Calculated properties

| Crystal | Space group | System | experiment | Functional | Remark | Result |
|---|---|---|---|---|---|---|
| Te₄O₉ | R3̄ | substitutional zirconium on the tellurium site (Zr_Te) (6-fold site), 1 in every 8 substituted | - | HSE06 hybrid DFT | - | calculated width of the largest electronic gap close to EF 2.865 eV; calculated occupied-unoccupied gap 0.000 eV; total magnetic moment per cell 2 μ_B; largest local magnetic moment (spin contribution) 0.148 μ_B |
| beta-magnesium molybdate | - | substitutional tantalum on the molybdenum site (Ta_Mo) (site 2 of 2), 1 in every 4 substituted | undoped MgMoO4 (C2/m): band gap = 4.97 eV (single crystal, optical absorption edge) | DD-RSH-CAM | doubtful | calculated width of the largest electronic gap close to EF 3.563 eV |
| MgB₄ (magnesium tetraboride) | Pnma | substitutional fluorine on the boron site (F_B) (4-fold site), 1 in every 32 substituted | - | GGA-PBEsol | - | calculated width of the largest electronic gap close to EF 0.278 eV; calculated occupied-unoccupied gap 0.278 eV |
| ordered Hf₀.₅Ti₀.₅O₂ | Pnc2 | neutral oxygen vacancy (V_O) (next to 1 Hf and 2 Ti), 24-atom simulation cell | Hf0.5Ti0.5O2 (orthorhombic, Pbcn): optical gap = 3.42 eV (film, annealed, indirect allowed transition, XPS Hf:Ti 0.38:0.62, optical absorption) | HSE06 hybrid DFT | - | calculated width of the largest electronic gap close to EF 3.289 eV; calculated occupied-unoccupied gap 1.277 eV |
| Mg₃Pb₄S₃Se₄ | Cm | substitutional chlorine on the selenium site (Cl_Se) (site 4 of 4), 1 in every 12 substituted | - | r2SCAN+rVV10 | - | calculated width of the largest electronic gap close to EF 0.274 eV; calculated occupied-unoccupied gap 0.000 eV |
| BiAs₂S₄ | P1 | substitutional germanium on the arsenic site (Ge_As) (site 4 of 4), 1 in every 8 substituted | - | GGA-PBEsol | - | calculated width of the largest electronic gap close to EF 0.608 eV; calculated occupied-unoccupied gap 0.000 eV |
| Al₂CS | P4̄m2 | - | - | HSE06 hybrid DFT | - | calculated width of the largest electronic gap close to EF 1.192 eV; calculated occupied-unoccupied gap 1.192 eV |
| cubic inverse perovskite Ca₃GeO | - | substitutional chlorine on the germanium site (Cl_Ge), 1 in every 8 substituted | undoped Ca3GeO (Imma): band gap = 0.8 eV (powder, diffuse reflectance) | HSE06 hybrid DFT | doubtful: the moment doesn't fit the electron count, so bands are partly filled on this k-mesh | calculated width of the largest electronic gap close to EF 0.398 eV; calculated occupied-unoccupied gap 0.000 eV; total magnetic moment per cell 0.750 μ_B; largest local magnetic moment (spin contribution) 0.044 μ_B |
| ScInS₂ | P6₃/mmc | substitutional tellurium on the sulfur site (Te_S), 1 in every 16 substituted | - | HSE06 hybrid DFT | doubtful: the cells may differ in a second way, such as a distortion that only some of them made, so their differences needn't come from the stated change | calculated width of the largest electronic gap close to EF 1.302 eV; calculated occupied-unoccupied gap 1.302 eV |
| Mg3MoO6 | R3 | neutral Mo vacancy, 70-atom cell | - | GGA-PBEsol | - | calculated width of the largest electronic gap close to EF 1.733 eV; calculated occupied-unoccupied gap 0.165 eV |
| CsBe₂I₅ | C2 | substitutional sulfur on the iodine site (S_I) (site 1 of 3), 1 in every 20 substituted | - | RS-DDH | - | calculated width of the largest electronic gap close to EF 3.795 eV; calculated occupied-unoccupied gap 2.296 eV; total magnetic moment per cell 1 μ_B; largest local magnetic moment (spin contribution) 0.460 μ_B |
| In₃Ga₄P₃As₄ | R3m | substitutional cadmium on the indium site (Cd_In) (next to 4 As), 1 in every 9 substituted | - | HSE06 hybrid DFT | - | calculated width of the largest electronic gap close to EF 0.442 eV; calculated occupied-unoccupied gap 0.000 eV |
| Li₄CuCl₅ | R3m | - | - | DSH | doubtful: the k-mesh, or the interpolation on it, may be too coarse | calculated width of the largest electronic gap close to EF 6.946 eV; calculated occupied-unoccupied gap 6.946 eV |
| ZrSn2SSe5 | Cm | N substituting for S, 16.7% N | - | HSE06+D3(BJ) | doubtful: the k-mesh, or the interpolation on it, may be too coarse | calculated width of the largest electronic gap close to EF 0.813 eV |
| La3YO6 | R-3 | Lu substituting for La, 1 in 12 | - | r2SCAN+D3(BJ) | - | calculated width of the largest electronic gap close to EF 4.249 eV; calculated occupied-unoccupied gap 4.249 eV |
| MgVO₂ | I4₁/amd | - | - | LC-ωPBE | - | calculated width of the largest electronic gap close to EF 8.576 eV; calculated occupied-unoccupied gap 8.576 eV; largest local magnetic moment (spin contribution) 2.387 μ_B |
| ZrS₂ (zirconium disulfide) | - | substitutional vanadium on the zirconium site in a sheet, x_V = 25% | - | HSE06 hybrid DFT | - | calculated width of the largest electronic gap close to EF 0.735 eV; total magnetic moment per cell 1 μ_B; largest local magnetic moment (spin contribution) 1.411 μ_B |
| Ag₂Hg₇P₈Br₆ | C2/m | substitutional palladium on the silver site (Pd_Ag), 1 in every 4 substituted | - | HSE06 hybrid DFT | - | calculated width of the largest electronic gap close to EF 0.884 eV; calculated occupied-unoccupied gap 0.000 eV |
| Zr₂SnPtSe₈ | P3m1 | - | - | HSE06+D3(BJ) | - | calculated width of the largest electronic gap close to EF 0.538 eV; calculated occupied-unoccupied gap 0.538 eV |
| CsKAs₂P | Fmmm | substitutional sulfur on the arsenic site (S_As), 1 in every 12 substituted | - | r2SCAN0 | doubtful | calculated width of the largest electronic gap close to EF 1.320 eV |
| ordered Cd₀.₇₅Zn₀.₂₅S₀.₇₅Te₀.₂₅ | P3m1 | - | - | HSEsol | - | calculated width of the largest electronic gap close to EF 0.497 eV; calculated occupied-unoccupied gap 0.497 eV |
| KNaGdTaO5 | P4/nmm | S substituting for O (4-fold site), 1 in 20 | - | HSE06 hybrid DFT | - | calculated width of the largest electronic gap close to EF 4.456 eV; calculated occupied-unoccupied gap 4.456 eV; total magnetic moment per cell 28 μ_B; largest local magnetic moment (spin contribution) 6.945 μ_B |
| ordered PbCd₃Se₂.₅Te₁.₅ | P1 | neutral tellurium vacancy (V_Te) (site 3 of 3), 32-atom simulation cell | - | RS-DDH | - | calculated width of the largest electronic gap close to EF 1.618 eV; calculated occupied-unoccupied gap 1.618 eV |
| BaMg₂O₃ | Immm | substitutional bromine on the oxygen site (Br_O) (6-fold site), x_Br = 16.7% | - | HSE06 hybrid DFT | - | calculated width of the largest electronic gap close to EF 3.532 eV; calculated occupied-unoccupied gap 0.000 eV |